Computed values

- YKS2 (space group R-3m), +0.75% equibiaxial strain in (0001): PW91 computed band-gap energy 2.39 eV [experiment: YKS2 (R-3m): band gap 4.01 eV (doped, band edge in photoluminescence excitation)]
- HfTa3C4 (space group I4/mmm): r2SCAN meta-GGA computed band-gap energy 0.00 eV
- ZrN (space group Fm-3m), on the lattice of ZrC: DFT (PBE) computed band-gap energy 0.00 eV [experiment: unstrained ZrN (Fm-3m): band gap 0 eV (a metal, no gap)]
- NbTiHfN3 (space group I4mm): r²SCAN+SOC density of electronic states g(E) within roughly 0.2 eV on either side of the Fermi level 0.317 states/eV per atom
- B2 osmium monosilicide: DFT (PBEsol) Poisson's ratio (Voigt–Reuss–Hill average) 0.306, isotropic aggregate V_P 5.947 km s⁻¹, S-wave velocity of the polycrystalline material 3.145 km s⁻¹, Debye temperature derived from elastic moduli 448.7 K
- wurtzite ZnS (space group P63mc), started as wurtzite: PET-OMAD-S (machine-learned potential) average volume per atom 19.2 Å³ per atom [experiment: volume 19.81 Å³/atom (diffraction)]
- titanium(II) oxide (space group P-6m2): r2SCAN meta-GGA average volume per atom 9.6 Å³ per atom [experiment: TiO (Fm-3m): volume 9.89 Å³/atom (diffraction)]
- rhodium(IV) oxide (space group P4_2/mnm): DFT-LDA lowest ω_opt(Γ) (< 0 if imaginary) 126.7 1/cm
- NbAlCP (space group P3m1): DFT (PBEsol) (remark: without LO-TO splitting) ω_max(Γ) 621 1/cm
- wurtzite carborundum, +1% equibiaxial strain in (10-10): Tersoff (force field) E(ε) − E(0) 3.553 meV per atom, half-trace of the in-plane stress tensor (compression negative) 5.548 GPa
- CuPt7 (space group Fm-3m): r2SCAN meta-GGA (remark: doubtful) electron-phonon mass enhancement parameter λ 0.475
- hexagonal trilithium antimonide (space group P6_3/mmc): revPBE harmonic mean of the directional hole effective masses 0.447 m₀
- hafnium germanate (space group I4_1md): DFT (PBE) conduction-band effective mass 0.33 m₀
- TiZr2N3 (space group P-3m1), on the lattice of HfZr2N3: DFT (PBEsol) average nearest-neighbor distance 2.253 Å, average nearest-neighbor distance at the 6-coordinate Ti site 2.209 Å
- beta-Sn (space group I41/amd), -1% biaxial strain in the (001) plane: DFT (PBEsol) computed band-gap energy 0.00 eV [experiment: unstrained Sn (I41/amd): band gap 0 eV (a metal, no gap)]
- CuAgSb2 (space group P-3m1): DFT (PBE) density of electronic states g(E) within roughly 0.2 eV on either side of the Fermi level 0.428 states/eV per atom, average v_F 7.656 10⁵ m/s
- HfTa2C3 (space group I4/mmm), constrained to the Ta2NbC3 lattice: r2SCAN meta-GGA computed band-gap energy 0.00 eV
- AuCaSb (space group F-43m), constrained to the CaAuBi lattice: DFT (PBEsol) computed band-gap energy 0.00 eV
- GaAlN2 (space group P4/mmm), +1.2% biaxial strain in the (001) plane: PBE+D3 E(ε) − E(0) 3.128 meV per atom, half-trace of the in-plane stress tensor (compression negative) 4.555 GPa
- Ti2CO (space group R-3m): MACE-MPA-0 (machine-learned potential) elastic stiffness constant C44 100.6 GPa, Poisson's ratio (Voigt–Reuss–Hill average) 0.266, isotropic aggregate V_P 8.531 km s⁻¹, S-wave velocity of the polycrystalline material 4.814 km s⁻¹, Debye temperature derived from elastic moduli 737.2 K
- hexagonal diamond elemental silicon (space group P6_3/mmc), under uniaxial strain of +2.4% in the [11-20] direction: DFT (PBEsol) (remark: without LO-TO splitting) ω_max(Γ) 498 1/cm [experiment: unstrained Si (4-layer polytype, P63/mmc): highest zone-centre phonon 516 cm⁻¹ (powder, Raman at room temperature)]
- Rb4IBr3 (space group Pm-3m): optB88-vdW isotropic aggregate V_P 2.640 km s⁻¹, S-wave velocity of the polycrystalline material 1.444 km s⁻¹, Debye temperature derived from elastic moduli 136.6 K
- beta-strontium carbodiimide, -0.8% equibiaxial strain in (0001): DFT (PBEsol) computed minimum direct band gap 4.202 eV
- pyrite-type platinum diantimonide (space group Pa-3): LDA (VWN) density of electronic states g(E) within roughly 0.4 eV on either side of the Fermi level 0.182 states/eV per atom
- delafossite CuScO2 (space group R-3m), under an applied pressure of 5 GPa: DFT (PBEsol) computed band-gap energy 2.18 eV [experiment: CuScO2 (3-layer polytype, R-3m) at ambient pressure: optical gap 3.88 eV (powder, UV-vis absorption spectra)]
- zinc-blende ZnSe (space group F-43m), -1% biaxial strain in the (001) plane: MACE-MPA-0 (machine-learned potential) E(ε) − E(0) 1.048 meV per atom, half-trace of the in-plane stress tensor (compression negative) -0.713 GPa
- Sr (space group Fm-3m): PET-OMAD-S (machine-learned potential) Poisson's ratio (Voigt–Reuss–Hill average) 0.267 [experiment: Poisson's ratio 0.28 (α (A1), 298 K)]
- HfSiC2 (space group P3m1): DFT (PBEsol) computed minimum direct band gap 1.317 eV
- Be2CaAs2 (space group P-3m1): DFT (PBE) average volume per atom 17.9 Å³ per atom
- Ti3Sb (space group Pm-3n): r2SCAN meta-GGA (remark: doubtful: it includes the strain energy of another functional's geometry) ΔE_f -0.42 eV atom⁻¹
- VN (space group P-6m2), on the lattice of TaN: DFT (PBE) compression modulus 92 GPa [experiment: VN (Fm-3m): bulk modulus 267.7 GPa (film, from elastic constants measured by line-focus acoustic microscopy)]
- brucite MgH2O2 (space group P-3m1), +1% equibiaxial strain in (0001): HSE06@PBE computed minimum direct band gap 6.282 eV